Relaxed structures from a DFT study of Pb on La's site in La2O3 (P-3m1)

They can include metastable forms and reference structures, such as a clean host or a free molecule. Learned potentials proposed many of the starting structures, and made any amorphous part.

A periodic cell (La23O36Pb, atomic moments summing to 0.9 μB), relaxed in r2SCAN with forces of up to 0.16 eV/Å left:
60
Lattice="7.8705 0 -6.1266 -3.9353 6.8161 -6.1266 3.9353 6.8161 6.1266" pbc="T T T"
O 1.936 5.702 -8.296
O 5.939 5.721 -8.334
La 3.948 4.547 -7.635
La 1.929 7.945 -7.581
La 5.93 7.923 -7.58
O 3.936 9.087 -7.443
O 5.845 3.44 -6.225
O 7.859 6.71 -6.11
O -0.084 6.879 -6.108
O 3.98 6.535 -6.043
O 6.124 10.399 -6.041
Pb 7.872 2.273 -4.856
La 3.936 9.086 -4.717
La 3.972 2.24 -4.618
La 2.013 5.65 -4.643
La 5.896 5.636 -4.61
La -1.96 5.726 -4.618
La -0.035 9.115 -4.609
La 7.88 9.139 -4.643
La 5.946 12.513 -4.609
O -0.005 4.549 -3.997
O 1.982 7.966 -4.035
O 5.887 7.957 -4.035
O 3.942 11.34 -4.036
O 6.1 1.245 -3.883
O 7.869 4.317 -3.881
O 3.95 4.483 -3.925
O -2.161 8.067 -3.882
O 7.915 11.4 -3.925
O 3.953 2.222 -2.207
O 0.001 2.273 -2.224
O 1.965 5.701 -2.219
O 5.939 5.697 -2.17
O 9.788 5.689 -2.207
O -0.001 9.048 -2.17
O 3.937 9.086 -2.203
O 7.857 9.075 -2.219
O 1.989 12.489 -2.218
La 1.964 1.129 -1.548
La 0.007 4.544 -1.547
La 3.935 4.534 -1.509
La 7.883 4.581 -1.452
La 1.989 7.945 -1.542
La 5.901 7.971 -1.541
La 9.836 7.96 -1.547
La 3.922 11.345 -1.546
La -0.007 11.367 -1.505
O 2.024 3.444 -0.102
O 3.912 6.808 -0.022
O 7.969 6.859 0.016
O 1.976 10.249 -0.026
O 5.925 10.205 -0.025
O 5.641 3.514 0.083
La 1.922 5.662 1.509
La 5.859 5.659 1.485
La 3.936 9.087 1.466
O 1.967 7.94 2.132
O 5.913 7.955 2.131
O 3.878 4.561 2.203
O 3.94 6.75 6.027
